Simulation summary

Calculations on Mg2CaSeS2 (space group Immm) with DFT (PBEsol) yield an E_f of -1.63 eV/atom.

Calculations on CdCuCsS2 (space group Cmme) with PET-OMAD-S (machine-learned potential) yield an E_f of -0.72 eV/atom.

Calculations on Zn2Cd2MgS5 (space group Imm2) with WC yield a theoretical smallest valence-to-conduction band gap at the same k-point of 1.749 eV.

Calculations on triclinic CaGe2O5 (+2% (100) biaxial strain) with DFT (r2SCAN) yield a cell volume per atom of 11.7 Å³/atom. In the lab, unstrained CaGe2O5 (P-1) shows a volume of 11.35 Å³/atom (diffraction).